Calculated properties

Crystal	Space group	Functional	Average volume per atom [Å3/atom]	observed
ScCrFeSi2	I-4m2	r²SCAN	15	-
Mn2CrOsO6	R3	r2SCAN+U	11	-
K2Fe4O7	P-31m	r2SCAN+U+rVV10	12	-
Sr2MnFeO6	C2/m	r²SCAN	12	-
Ca2CuO3	Immm	r2SCAN+rVV10	12	volume = 12.56 Å³/atom (diffraction)
LaCuTc2O6	R32	r2SCAN+rVV10	12	-
Cs3Ni(CN)3	P-62m	r²SCAN	26	-
Pt4SbSe3	P-42m	r²SCAN	23	-